Simulation summary

| compound | symmetry | case | measured | theory | remark | calculated energy gap [eV] |
|---|---|---|---|---|---|---|
| PbMnF6 | R-3 | - | - | HSE | - | 4.03 |
| α-PtO<sub>2</sub> | P6<sub>3</sub>mc, no. 186 | +2% biaxial strain in the (0001) plane | PtO2 (P-3m1): band gap = 1.8 eV (nanostructure, quoted from Jin et al.) | HSE06+D3(BJ) | - | 2.69 |
| rock-salt LuSe | - | - | - | sX-LDA | - | 0.00 |
| tetragonal MnRb<sub>2</sub>F<sub>5</sub>Br | I4mm, no. 107 | - | - | RS-DDH | - | 4.33 |
| rhombohedral HfSrO<sub>3</sub> | R-3, no. 148 | - | HfSrO3 (cubic perovskite, Pm-3m): band gap = 6.1 eV | HSE | - | 6.23 |
| TaCs₃O₂S₂ | Imm2 | - | - | GGA-PBEsol | - | 3.02 |
| GeO2 | Ama2 | - | GeO2 (rutile, P42/mnm): band gap = 4.68 eV (10 K, optical absorption) | r²SCAN | - | 4.48 |
| Cs2KZrOF5 | I4mm | - | - | GW (G0W0@HSE06) | - | 8.05 |
| trigonal CsGeSbI<sub>6</sub> | P312, no. 149 | at 2 GPa | - | HSE | - | 2.77 |
| orthorhombic LaBa | Cmmm, no. 65 | - | - | WC | - | 0.00 |
| trigonal ordered WSe<sub>1.25</sub>Te<sub>0.75</sub> | P3m1, no. 156 | - | - | HSE | - | 0.88 |
| Ge3P4 | P-43m | on the lattice of Si3P4 | - | r²SCAN | doubtful: the gap is so narrow that the bands may be crossed or inverted | 0.08 |
| monoclinic NiTa | P2<sub>1</sub>/m, no. 11 | - | - | PBEsol+DMFT | - | 0.00 |
| BaAgSnSb | Cmcm | on the lattice of BaCuSnSb | - | HSE | - | 0.00 |
| trigonal Sn<sub>2</sub>AuPd<sub>2</sub> | P3m1, no. 156 | at 3 GPa | - | HSE | - | 0.00 |
| cubic PdHfBa<sub>2</sub>O<sub>6</sub> | Fm-3m, no. 225 | - | - | HSE | - | 2.63 |
| MnAlGe | I4mm | - | MnAlGe (P4/nmm): band gap = 0 eV (metallic, no gap) | HISS | - | 2.30 |
| tetragonal CuYS<sub>2</sub> | P-42<sub>1</sub>m, no. 113 | - | - | DFT-LDA | - | 1.09 |
| cubic InIrZrMg | F-43m, no. 216 | -1.5% uniaxial strain along [110] | - | HISS | - | 1.17 |
| B3 ZnO | - | +2.4% uniaxial strain along [001] | unstrained ZnO (zinc blende, F-43m): band gap = 3.27 eV | HSE | - | 2.34 |
| C40 CrSi<sub>2</sub> | P6<sub>2</sub>22, no. 180 | - | band gap = 0.35 eV (C40, single crystal) | DFT-LDA | - | 0.32 |
| trigonal Nb<sub>3</sub>K<sub>2</sub>RbO<sub>9</sub> | P3m1, no. 156 | - | - | HSE | - | 3.77 |
| monoclinic CdSrH<sub>2</sub>O<sub>2</sub>F<sub>2</sub> | Pm, no. 6 | on the lattice of CaCdH2O2F2 | - | LC-ωPBE | - | 10.78 |
| BiSbS2F2 | Pmn21 | - | - | HSE06+D3(BJ) | - | 2.37 |
| orthorhombic Al<sub>3</sub>BP<sub>3</sub>As | Pmm2, no. 25 | +0.5% biaxial strain in the (001) plane | - | HSE | - | 1.48 |
| monoclinic BiSc<sub>3</sub>Se<sub>4</sub>Cl<sub>4</sub> | Cm, no. 8 | - | - | HSE06+D3(BJ) | - | 2.77 |
| LiCdPSe4 | I-4 | - | - | GGA-PBEsol | - | 1.72 |
| trigonal BSe | P-3m1, no. 164 | - | - | HSE06+D3(BJ) | - | 2.67 |
| HgZn2SSe2 | Cm | - | - | HSE | - | 1.44 |
| monoclinic ordered SrLaAgSe<sub>0.5</sub>S<sub>2.5</sub> | Cm, no. 8 | - | - | DFT-LDA | - | 1.03 |
| Al2AsSb | R3m | +2% uniaxial strain along [0001] | - | TPSSh | - | 1.13 |
| SrRhGe3 | I4mm | - | - | rev-vdW-DF2 | - | 0.00 |